{"formula": "LiAl2B2", "sg": "R-3m", "xc": "PBE", "volume [Å³ per atom]": 12.2}
{"formula": "alpha-WB", "xc": "r²SCAN", "volume [Å³ per atom]": 10.3, "measured": "volume = 10.27 Å³/atom (diffraction)"}
{"formula": "Zn₂SrN₂", "sg": "I4₁/amd", "xc": "r²SCAN", "volume [Å³ per atom]": 16.2}
{"formula": "BiSbTe₂Se", "sg": "R3m", "xc": "r²SCAN+D4", "volume [Å³ per atom]": 32.4}
{"formula": "RhAgO₃", "sg": "Im3̄", "xc": "PBE", "volume [Å³ per atom]": 11.2}
{"formula": "Cr₃Li₂Na₂F₁₂", "sg": "P4₂/n", "xc": "r²SCAN+U", "volume [Å³ per atom]": 11.2}
{"formula": "Tl₂PtBa", "sg": "R3̄m", "xc": "r²SCAN+rVV10", "volume [Å³ per atom]": 28.9}
{"formula": "AlNiB", "sg": "Cmcm", "xc": "PBE", "volume [Å³ per atom]": 10.8}